First-principles data

PBE+D3(BJ) run on ReSSe (P6_3mc, No. 186) finished: bulk modulus K = 56 GPa
vdW-DF-cx run on ordered W0.5Mo0.5NCl (P-6m2, No. 187) finished: DOS within ~0.2 eV of EF = 0.693 states/eV per atom
mBJ run on MgZn4S5 (R3m) finished: conduction-band effective mass = 0.28 m₀
PBE+D3(BJ) run on ordered W0.5Mo0.5STe (P-6m2, No. 187), shear strain of +2.25% between the [11-20] and [0001] directions finished: calculated band gap Eg = 0.0 eV
optB88-vdW run on SnPtS4 (P2/m, No. 10) finished: hole effective mass mh* harmonically averaged over directions = 0.487 m₀
GGA-PBEsol run on L21 MnFe2Al, uniaxially strained by +0.8% along [110] (remark: not the ground state) finished: net spin moment = 0.5 μB/atom; vs observed: unstrained MnFe2Al (Fm-3m): saturation moment per atom = 0.3425 μB (2 K, spontaneous magnetization)
GGA-PBEsol run on TaNbO5 (P2_1/m, No. 11), shear strain of +2.25% between the [010] and [100] directions finished: hole effective mass mh* harmonically averaged over directions = 2.292 m₀
MACE-MPA-0+D3(BJ) (machine-learned potential) run on trigonal Se (P3221), -0.5% biaxial strain in the (0001) plane (remark: doubtful: it relaxed to a cell whose proportions differ from the given one's by over 8%) finished: energy relative to the unstrained structure = 0.105 meV/atom, average in-plane normal stress (+ tensile, − compressive) = -0.124 GPa